DFT results

Within PET-OMAD-S (machine-learned potential), trigonal Sn2SiGe3 (P3m1) (-0.75% isotropic strain within the (0001) plane) is found to have a strain energy of 1.149 meV atom⁻¹ and a direction-averaged in-plane stress σ_ip (positive for tension) of -0.942 GPa.
Measurements on SiO2 (Fd-3m) find a volume of 15.04 Å³/atom (diffraction). Within DFT-PBEsol, β-cristobalite silica (Fd-3m) is found to have a V/N of 17 Å3/atom.
cubic Cu4NCl (P-43m) was studied in SevenNet-l3i5 (machine-learned potential), where its lowest zone-centre optic mode frequency (negative when imaginary) equals -37.65 1/cm.
Within DFT-r2SCAN, tetragonal RbAu4In2 (I4/mcm) (uniaxial strain ε = -0.8% along [001]) is found to have a mean ε_trans of 0.435 %.
Ba2ZrTiO6 (Amm2) was studied in GLLB-SC, where its CBM effective mass equals 0.99 m₀.
When unstrained TiO2 (phase not stated) is measured, the band gap is 2.9 eV. cubic TiO2 (titanium dioxide) (Fm-3m) (lattice parameters set to ZrO2 values) was studied in WC, where its computed VBM–CBM gap equals 1.0 eV.
Ni6As2P (P-6) (+2.25% biaxial strain in the (0001) plane) was studied in DFT-PBE (remark: doubtful: the k-mesh, or the interpolation on it, may be too coarse), where its DOS within ~0.2 eV of E_F equals 0.657 states/eV per atom.
hexagonal BiSb (bismuth antimonide) (P63/mmc) was studied in TPSS, where its ΔE relative to R3m equals 88.55 meV atom⁻¹.
InAlN2 (P3m1) (+1.5% biaxial strain in the (0001) plane, other dimensions held) was studied in DFT-PBE (remark: without LO-TO splitting), where its maximum zone-center phonon frequency (no LO-TO splitting) equals 666 1/cm.
Within DFT (LDA), tetragonal Fe6CoNi5 (P4/mmm) is found to have a net magnetization of 1.6 Bohr magnetons per atom.
A freestanding sheet of Sn2VS4Se2 was studied in DFT-PBE (remark: doubtful), where its IP equals 5.9 eV.
In the lab, W (Im-3m) shows a volume of 15.85 Å³/atom (diffraction). face-centered cubic tungsten was studied in DFT-PBEsol, where its V/N equals 16 Å3/atom.
Within DFT-PBEsol, a freestanding sheet of ordered GeS0.5Se0.5 is found to have a cell parameter a of 3.848 angstrom, a unit-cell parameter b of 4.056 angstrom, a ⟨d_NN⟩ of 2.439 angstrom and a distance between the outermost atomic planes of 2.488 angstrom.
Within DFT-PBEsol, monoclinic TaNb2AsO10 (Pm) (under 8 GPa) is found to have a directionally averaged hole effective mass (harmonic mean) of 1.695 m₀.
Within BLYP, rhombohedral In3GaNAs3 (R3m) is found to have a DOS within ~0.2 eV of E_F of 0.153 states/eV per atom.
Within DFT-PBEsol, tetragonal YGaN2 (P4/mmm) is found to have a V/N of 12 Å3/atom.
BaSrAu10 (P6/mmm) (-1.6% uniaxial strain along [0001]) was studied in DFT-PBEsol, where its DOS within ~0.4 eV of E_F equals 0.387 states/eV per atom.
Within DFT (LDA), a freestanding sheet of Bi2S3 (bismuth(III) sulfide) (lattice parameters set to Bi2Se3 values) is found to have an IP of 6.6 eV.
Within DFT (LDA), YInN2 (P4/mmm) is found to have an E_form of -1.1 eV/atom.
rhombohedral CdMnSe2 (R-3m) was studied in DFT (LDA), where its DOS within ~0.4 eV of E_F equals 0.200 states/eV per atom and its largest atomic spin magnetic moment equals 4.516 μB.
Within PBE0@PBE, InGa3Se2S2 (P3m1) is found to have a computed VBM–CBM gap of 2.4 eV.
Within DFT-r2SCAN, trigonal SnPtSSe3 (P3m1) (remark: doubtful: it includes the strain energy of another functional's geometry) is found to have an E_form of -0.4 eV/atom.
Within r²SCAN+D3(BJ), rhombohedral KCu3O2 (R-3m) (under 2.5 GPa) is found to have a directionally averaged hole effective mass (harmonic mean) of 2.857 m₀.
cubic chromium nitride was studied in DFT-PBE (remark: not the ground state), where its net magnetization equals 1.3 Bohr magnetons per atom.
rhombohedral Li2TaSbO6 (R-3) was studied in DFT (LDA), where its CBM effective mass equals 0.64 m₀.
L12 TaCo3 (Pm-3m) (+0.75% isotropic strain within the (110) plane) was studied in BLYP, where its DOS within ~0.2 eV of E_F equals 1.048 states/eV per atom, its Fermi velocity averaged over the Fermi surface equals 2.430 10⁵ m/s, its strain energy equals 1.905 meV atom⁻¹ and its direction-averaged in-plane stress σ_ip (positive for tension) equals 3.174 GPa.
SnSiO4 (P63) (-3% biaxial strain in the (0001) plane) was studied in DFT-HSE06, where its computed VBM–CBM gap equals 4.8 eV.
In the lab, unstrained BiB3O6 (C2) shows a refractive index of 1.919 (single crystal, greatest principal value). In the lab, unstrained BiB3O6 (monoclinic, C2) shows an electronic permittivity of 2.9 (single crystal, along b, 300 K, polarized IR reflectivity). α-bismuth triborate (C2) (uniaxial strain ε = -2.4% along [001]) was studied in DFT-PBEsol, where its lowest zone-centre optic mode frequency (negative when imaginary) equals 129.3 1/cm, its average electronic part of the relative permittivity equals 3.558 and its static refractive index n(0) averaged over directions equals 1.886.
MgZnO2 (Pmn21) was studied in DFT-PBE, where its CBM effective mass equals 0.26 m₀.
Within DFT-PBEsol, PbSn2C3 (P3m1) (-3% uniaxial strain along [0001]) is found to have a V/N of 16 Å3/atom.
Within DFT-PBE, cubic cesium lead fluoride (Pm-3m) (+2% isotropic strain within the (001) plane) (remark: doubtful) is found to have a lowest zone-centre optic mode frequency (negative when imaginary) of -58.15 1/cm.
orthorhombic CoNiSi2 (Pmn21) (-1% isotropic strain within the (100) plane) was studied in DFT-PBE, where its computed VBM–CBM gap equals 0.0 eV.